Computed values

Task: estimate the LDA result for ZrTi<sub>3</sub>Si<sub>4</sub> in #6 (biaxial ε<sub>∥</sub> = +1%, (001) plane).
Answer: density of states within about 0.2 eV of the Fermi energy 0.299 states/eV per atom, ΔE vs. the undeformed cell 2.312 meV/atom and half-trace of the in-plane stress tensor (compression negative) 2.911 GPa

Experimentally, unstrained Li3PO4 (γ, Pnma) has a band gap of 8.0 eV (single crystal).
Q: What does HSEsol give for Li<sub>3</sub>PO<sub>4</sub> in #31 (cell parameters taken from Li<sub>3</sub>VO<sub>4</sub>)?
A: The calculated band gap is 7.1 eV.

Experimentally, ZrCu (amorphous) has a bulk modulus of 121.5 GPa (ultrasonic velocity).
Task: estimate the r2SCAN+rVV10 result for B2 ZrCu.
Answer: K<sub>0</sub> 130 GPa

Q: What does PBE give for SnPtSe<sub>4</sub> in #164 (+1.5% uniaxial deformation along [11-20])?
A: The density of states within about 0.2 eV of the Fermi energy is 0.178 states/eV per atom.

Task: estimate the MACE-MPA-0 (machine-learned potential) result for LaIn<sub>6</sub> in #125 (remark: without LO-TO splitting).
Answer: highest-frequency Γ mode without LO–TO splitting 169 cm^-1

Q: What does PBE+D3(BJ) give for VMoS<sub>2</sub>Te<sub>2</sub> in #156?
A: The density of states within about 0.2 eV of the Fermi energy is 0.288 states/eV per atom, the electron spin polarization in an energy window around E<sub>F</sub> is -55.64 % and the largest atomic spin magnetic moment is 0.675 Bohr magnetons.

Q: What does r2SCAN give for a sheet of SnSSe (remark: doubtful)?
A: The VBM depth below vacuum is 6.4 eV.

Q: What does PET-OMAD-S (machine-learned potential) give for CdAs2 in I4122 (+1% biaxial strain in the (001) plane)?
A: The ΔE vs. the undeformed cell is 0.772 meV/atom and the half-trace of the in-plane stress tensor (compression negative) is 0.503 GPa.

Task: estimate the PBEsol result for double perovskite Cs<sub>2</sub>InBiBr<sub>6</sub>.
Answer: calculated band gap 0.3 eV

As measured, FeNi3 (Pm-3m) has a C11 of 246 GPa (298 K).
Task: estimate the PBEsol result for L12 FeNi3 in Pm-3m.
Answer: density of states within about 0.2 eV of the Fermi energy 0.748 states/eV per atom, Fermi velocity averaged over the Fermi surface 3.184 10⁵ m/s, electron spin polarization in an energy window around E<sub>F</sub> -59.90 %, isotropic shear modulus μ (Hill approximation) 108.1 GPa, aggregate Young's modulus Y (VRH) 279.3 GPa and elastic modulus C<sub>11</sub> 312.6 GPa

Q: What does r2SCAN+rVV10 give for 2H-SnS2 in P-3m1?
A: The volume is 23 Å³ per atom.

Q: What does HSE06@PBE give for a sheet of WMoO6?
A: The calculated band gap is 3.1 eV.

Task: estimate the Tersoff (force field) result for zincblende SiGe ((001) in-plane biaxial strain of +1%, no out-of-plane cell relaxation).
Answer: ΔE vs. the undeformed cell 2.605 meV/atom and half-trace of the in-plane stress tensor (compression negative) 1.921 GPa

Q: What does SevenNet-l3i5 (machine-learned potential) give for NbWGe<sub>2</sub>Si<sub>2</sub> in #8?
A: The volume is 15 Å³ per atom.

In experiments on unstrained BaSe (Fm-3m), the static permittivity is 10.7.
Q: What does PBEsol give for rocksalt BaSe in #225 (ε = +3.6% along [111], all other strain components zero)?
A: The static dielectric constant is 15.

Task: estimate the revPBE result for Fe<sub>3</sub>Co<sub>2</sub> in #139.
Answer: density of states within about 0.2 eV of the Fermi energy 0.641 states/eV per atom, electron spin polarization in an energy window around E<sub>F</sub> -54.02 % and largest atomic spin magnetic moment 2.770 Bohr magnetons

Task: estimate the PBE result for Fe<sub>2</sub>PtPdNi<sub>8</sub> in #6 (-3% uniaxial deformation along [001]).
Answer: longest Pt bond length in the first coordination shell 2.697 angstrom and mean strain normal to the load axis 1.140 %

Task: estimate the HSE06 result for K<sub>5</sub>CuSe<sub>3</sub> in #189.
Answer: calculated band gap 1.6 eV

Q: What does PBE give for Ba<sub>2</sub>HfZrO<sub>6</sub> in #225 (biaxial ε<sub>∥</sub> = -1%, (001) plane)?
A: The electron effective mass is 0.46 m0.

Q: What does PBEsol give for HfNb<sub>3</sub>Se<sub>8</sub> in #65?
A: The volume is 23 Å³ per atom.

Task: estimate the PBEsol result for MgZnHgTe3 in Imm2.
Answer: calculated smallest valence-to-conduction band gap at the same k-point 0.673 eV

Q: What does PBEsol give for PtCu<sub>3</sub>Al<sub>8</sub> in #21 (biaxial ε<sub>∥</sub> = -1%, (100) plane)?
A: The cell parameter a is 4.946 angstrom, the cell length b is 8.397 angstrom, the cell length c is 8.507 angstrom, the mass per unit volume is 5.654 g/cm3, the mean nearest-neighbor separation is 2.528 angstrom and the shortest Cu nearest-neighbour distance is 2.473 angstrom.

Q: What does PBEsol give for SrCaRu<sub>2</sub>O<sub>6</sub> in #44?
A: The magnetic moment per atom is 0.4 Bohr magnetons per atom.

Task: estimate the PBEsol result for Cs<sub>2</sub>SnI<sub>6</sub> double perovskite (biaxial ε<sub>∥</sub> = -1.5%, (001) plane) (remark: without LO-TO splitting).
Answer: highest-frequency Γ mode without LO–TO splitting 160 cm^-1

Task: estimate the PBE result for InAg<sub>3</sub>Li<sub>4</sub>S<sub>4</sub> in #215 (remark: doubtful).
Answer: static dielectric constant 21

As measured, Co (Fm-3m) has a Young's modulus of 199.7 GPa (β (fcc), 298 K) and a C11 of 225 GPa (298 K). As measured, Co (ε, hcp, P63/mmc) has a shear modulus of 77.3 GPa.
Q: What does PBEsol give for fcc Co?
A: The density of states within about 0.2 eV of the Fermi energy is 1.142 states/eV per atom, the Fermi velocity averaged over the Fermi surface is 3.742 10⁵ m/s, the electron spin polarization in an energy window around E<sub>F</sub> is -73.83 %, the isotropic shear modulus μ (Hill approximation) is 113.7 GPa, the aggregate Young's modulus Y (VRH) is 294.1 GPa and the elastic modulus C<sub>11</sub> is 326.4 GPa.

Task: estimate the PET-OMAD-S (machine-learned potential) result for TiHf in P4/mmm.
Answer: volume 19 Å³ per atom

Task: estimate the PET-OMAD-S (machine-learned potential) result for a sheet of SnGeBi<sub>4</sub>Te<sub>8</sub> (uniaxial strain ε<sub>xx</sub> = -1%, x ∥ shortest lattice vector).
Answer: ΔE vs. the undeformed cell 0.388 meV/atom and in-plane uniaxial stress (+ tensile, − compressive) -0.534 N/m

Task: estimate the PBEsol result for V<sub>7</sub>Fe<sub>6</sub> in #166.
Answer: volume 12 Å³ per atom

Task: estimate the HSEsol result for KTiS<sub>2</sub> in #166.
Answer: largest atomic spin magnetic moment 0.900 Bohr magnetons

Experimentally, InN (wurtzite, P63mc) has a formation enthalpy of -4.6 kcal/mol, or -0.0997 eV/atom (298 K).
Task: estimate the r2SCAN result for InN in #187.
Answer: formation energy from the elements 0.5 eV/atom

Task: estimate the PBEsol result for HgSiSb<sub>2</sub> in #123.
Answer: density of states within about 0.2 eV of the Fermi energy 0.418 states/eV per atom and Fermi velocity averaged over the Fermi surface 9.489 10⁵ m/s